CdSnO₂ (P4/nmm, tetragonal); MACE-MPA-0 (machine-learned potential) (remark: doubtful: it includes the strain energy of another functional's geometry); enthalpy of formation -1.13 eV atom⁻¹
perovskite SnBaO₃, -1.2% (110) biaxial strain; rigid-ion Morse (force field); E_strain 4.044 meV atom⁻¹; mean in-plane stress σ∥ (positive = tensile) -3.917 GPa
cuprite (Cu₂O), uniaxially strained by +1.5% along [111]; GGA-PBE; E_strain -0.119 meV atom⁻¹; stress along the uniaxial loading direction (positive for tension) -0.096 GPa
BiTeCl (P6₃mc, hexagonal); r2SCAN+rVV10 (remark: doubtful: it includes the strain energy of another functional's geometry); enthalpy of formation -0.71 eV atom⁻¹; vs measured: formation enthalpy = -165.2 kJ/mol (298 K, from decomposition vapour pressure data)
PbSi3CGe3 (R3m), at 3 GPa; GFN1-xTB (tight binding); N(E) within ~0.2 eV of EF 0.220 states/eV per atom
SnMgO₃ (C2/m, monoclinic); GGA-PBEsol; average volume per atom 12.3 Å³/atom
VLaO₂S (P4/mmm, tetragonal); SevenNet-l3i5 (machine-learned potential); C44 27.21 GPa; νH 0.374
V₂LaKO₇ (P4/mmm, tetragonal); PBE+U; lattice constant a 3.731 Å; cell length c 10.75 Å
ordered InP₀.₂₅As₀.₇₅ (I2₁2₁2₁, orthorhombic); PET-OMat-S (machine-learned potential); enthalpy of formation -0.23 eV atom⁻¹
W4MoN5 (Amm2), +2% uniaxial strain along [010]; CHGNet 0.3.0 (machine-learned potential); average volume per atom 10.4 Å³/atom
Cu₃Rb₂S₄ (Fmmm, orthorhombic); SevenNet-0 (machine-learned potential); compression modulus 23 GPa
rock salt SnSe (Fm3̄m, cubic), +2.4% (110) biaxial strain; GGA-PBE; density ρ 5.728 g/cm^3; mean nearest-neighbour (NN) spacing 3.041 Å; shortest Sn–neighbor distance in the first coordination shell 3.041 Å; distance from tin to the furthest atom in its first coordination sphere 3.101 Å; out-of-plane strain normal to (110) -1.649 %; vs measured: unstrained SnSe (Pnma): density = 6.18 g/cm³ (theoretical (fully dense) density)
ZrCd3 (I4/mmm); PET-OMAD-S (machine-learned potential); C44 47.33 GPa; νH 0.338; polycrystalline P-wave velocity 3.742 km s⁻¹; vt (polycrystal) 1.853 km s⁻¹; elastic Debye temperature θD 226.4 K
ordered Sn₀.₂Si₀.₈C (P3m1, trigonal); PET-OMAD-S+D3(BJ) (machine-learned potential); polycrystalline shear modulus in the Voigt-Reuss-Hill approximation 148.7 GPa; E_Hill 357.3 GPa; C11 419.0 GPa; C12 107.2 GPa; C13 60.72 GPa; C33 499.8 GPa
Al₅GaInAs₇ (Cm, monoclinic), uniaxially strained by +1% along [010]; vdW-DF-C09; direction-averaged hole mass mh (harmonic mean) 0.178 m₀
ordered Ge₀.₇₅Si₀.₂₅ (R3m, rhombohedral); DFT-LDA; minimum optical phonon frequency ω_min at the Γ point (imaginary modes negative) 66.32 1/cm
NiIr₁₁ (P6̄m2, hexagonal); PET-OMAD-S (machine-learned potential); minimum optical phonon frequency ω_min at the Γ point (imaginary modes negative) 28.50 1/cm
PdCoPt (I4mm, tetragonal); EAM (force field); average volume per atom 13.6 Å³/atom
MoReCu₂O₆ (R3̄, rhombohedral); MACE-MPA-0 (machine-learned potential); average volume per atom 11.2 Å³/atom
ordered Mg₀.₇₅Zn₀.₂₅O (Pm3̄m, cubic), +2% (001) biaxial strain; DFT-LDA; average volume per atom 9.6 Å³/atom
NbBiPb₂O₆ (Pmm2, orthorhombic), at 4 gigapascals; GGA-PBEsol (remark: doubtful); direction-averaged hole mass mh (harmonic mean) 1.370 m₀
GaMn₃N (Pm3̄m, cubic), spin-unpolarized; DFT-LDA (remark: doubtful: it includes the strain energy of another functional's geometry); energy referenced to the solution from a ferromagnetic initial guess 98.31 meV per Mn atom
VRbKF₆ (F4̄3m, cubic); GGA-PBE; computed band gap 0.00 eV
PbCs₂O₃ (Cmc2₁, orthorhombic), uniaxially strained by +2% along [001]; HSE03; computed band gap 2.42 eV